{"compound": "NaCl-type YbS", "experiment": "formation enthalpy -97.9 kcal/mol (298 K)", "method": "vdW-DF-cx", "formation energy [eV/atom]": -2.27}
{"compound": "CsTa₃O₆(SeO₃)₂", "space_group": "No. 164", "experiment": "a = 5.515, c = 10.571 Å (293 K, diffraction)", "method": "r2SCAN meta-GGA", "lattice constant a [Å]": 5.550, "lattice constant c [Å]": 10.668}
{"compound": "bcc Cs", "experiment": "C44 1.48 GPa (bcc, single crystal, 78 K)", "method": "r2SCAN meta-GGA", "elastic constant C33 [GPa]": 2.2, "elastic constant C44 [GPa]": 1.2, "elastic constant C66 [GPa]": 1.2}
{"compound": "monoclinic BiMnO₃", "space_group": "No. 15", "method": "r2SCAN meta-GGA", "volume [Å³/atom]": 12.2}
{"compound": "Cs₃Bi₂I₆Cl₃", "space_group": "No. 164", "system": "after r2SCAN+rVV10 structural relaxation", "experiment": "optical gap 2.07 eV", "method": "HISS", "theoretical least direct gap [eV]": 2.89}
{"compound": "YbP", "space_group": "No. 225", "method": "revPBE+D3", "formation energy [eV/atom]": -1.27}
{"compound": "cubic Laves phase TaCo₂", "method": "DFT (PBEsol)", "spin moment of Co [μB]": 0.31}
{"compound": "vysotskite (PdS)", "experiment": "volume 17.07 Å³/atom (diffraction)", "method": "r2SCAN meta-GGA", "volume [Å³/atom]": 17.5}
{"compound": "K₂Mg(CO₃)₂", "space_group": "No. 166", "method": "optB88-vdW", "isotropic shear modulus [GPa]": 27.0, "isotropic Young's modulus [GPa]": 71.1, "isotropic Poisson's ratio": 0.317, "elastic constant C11 [GPa]": 177, "elastic constant C12 [GPa]": 55.8, "elastic constant C13 [GPa]": 32.2}
{"compound": "Cr₂AlC MAX phase", "space_group": "No. 194", "experiment": "shear modulus 105 GPa (polycrystal, ultrasonic speeds of sound), Young's modulus 282 GPa (polycrystal, 298 K, dense hot-pressed sample), Poisson's ratio 0.2", "method": "vdW-DF-cx", "isotropic shear modulus [GPa]": 139, "isotropic Young's modulus [GPa]": 334, "isotropic Poisson's ratio": 0.201, "elastic constant C11 [GPa]": 366, "elastic constant C12 [GPa]": 73.8, "elastic constant C13 [GPa]": 108}
{"compound": "lawrencite (FeCl₂)", "space_group": "No. 166", "method": "PBEsol+U", "remark": "on the crystal relaxed again in that, with a U of 3.5 eV on Fe; relaxed again into space group R-3m", "electronic permittivity": 3.41}
{"compound": "B2 CsCl", "experiment": "volume 34.84 Å³/atom (diffraction)", "method": "HSE06+D3", "volume [Å³/atom]": 33.7}
{"compound": "cubic Laves phase YAl₂", "method": "r2SCAN0", "volume [Å³/atom]": 20.1}
{"compound": "langasite-type Ca₃Ga₃TaSi₂O₁₄", "system": "using r2SCAN+D4 cell and atomic positions", "method": "r2SCAN meta-GGA", "electronic permittivity": 3.28}
{"compound": "CsInCl₃", "space_group": "No. 87", "experiment": "optical gap 2.9 eV (charge-ordered distorted double perovskite, 300 K, optical absorbance in diamond anvil cell)", "method": "HSE06 hybrid DFT", "theoretical least direct gap [eV]": 3.11}
{"compound": "Bi2Mo3O12", "space_group": "P21/c", "method": "HSE06 hybrid DFT", "remark": "of the electrons alone, at long wavelengths", "refractive index": 2.10, "birefringence": 0.132}